DFT results

In2GaAsSb2(11-20) surface (P3m1, no. 156), 9.0 Å slab
functional: GGA-PBEsol
ionization potential: 4.7 eV

R8 Si (R-3), (10-10) surface, 8.9 Å film, hydrogen-capped
functional: PW91
ionization potential: 4.8 eV

cubic CsO4Cl(001) surface (F-43m, no. 216), 4.0 Å slab
functional: revTPSS
ionization potential: 6.9 eV

WMoS4 (Pmmn), sheet, 3 layers
functional: GGA-PBE
ionization potential: 5.2 eV

SnSiO4 (P-421m), (100) surface, 6.8 Å film
functional: GGA-PBE
ionization potential: 7.7 eV

rhombohedral MoS2, 2D form, 1-layer-thick film
functional: DFT-LDA
ionization potential: 6.2 eV
expt.: MoS2 (2H monolayer, P63/mmc): ionisation energy 6.02 eV (monolayer, UPS)

Si3N4, (0001)-oriented film, t ≈ 7 Å, outermost N atoms replaced with P
functional: DFT-LDA
ionization potential: 6.0 eV

HfSn2Se6 (C2/m, no. 12), 2D form, 2-layer
functional: HSE06@PBE
ionization potential: 6.3 eV

1T-HfS2 (P-3m1, no. 164), 2D form, 2-layer
functional: HSE06@PBE
ionization potential: 6.9 eV

InScO3 (C2/m), (100) surface, 17.2 Å film
functional: GGA-PBEsol
ionization potential: 6.2 eV

GeC, 2D form
functional: revTPSS
ionization potential: 4.9 eV

GaTeCl (Pnnm, no. 58), 2D form, 1-layer-thick film
functional: PBE0@PBE
ionization potential: 7.4 eV